1. (01-14) SrZr2CN2 surface [P-3m1]: r2SCAN γ_surf 1.05 J/m²
2. RaGe4O9 [Pna21]: r2SCAN E_f -2.07 eV per atom
3. Ni(NO3)2 [P-1]: r2SCAN+U+rVV10 volume per atom 10.7 Å^3/atom [experiment: Ni(NO3)2 (Pa-3): volume = 10.85 Å³/atom (diffraction)]
4. SrGa6Al6O19 [P63mc]: r2SCAN calculated VBM–CBM gap 3.78 eV
5. Cs2AuTl2In3Ga [Imm2]: r2SCAN+rVV10 E_f -0.19 eV per atom
6. CaPtBi [F-43m]: r2SCAN+rVV10 K0 76 GPa
7. Ca3Ni3Bi4 [I-43d]: r2SCAN+rVV10 net magnetic moment μ 0.00 μ_B/atom
8. BaThS3 [Cmcm]: r2SCAN volume per atom 29.0 Å^3/atom
9. (301) LaMg8 surface [I4/mmm]: r2SCAN γ_surf 0.73 J/m²
10. Cu2InAlSeS3 [P1]: r2SCAN+rVV10 E_f -0.76 eV per atom
11. Ca7MgZn8O16 [Pmn21], no spin: r2SCANh volume per atom 11.7 Å^3/atom
12. CaH2 [P-3m1]: HSE06+D3 calculated VBM–CBM gap 2.22 eV
13. In5Te [P-3m1]: r2SCAN+rVV10 K0 41 GPa
14. CuAlF6 [R-3]: r2SCAN volume per atom 10.6 Å^3/atom
15. Hf3TaSn2B6 [P3m1]: r2SCAN calculated VBM–CBM gap 0.00 eV
16. FeV3N4 [P63/mmc], (10-10) surface: r2SCAN γ_surf 2.68 J/m²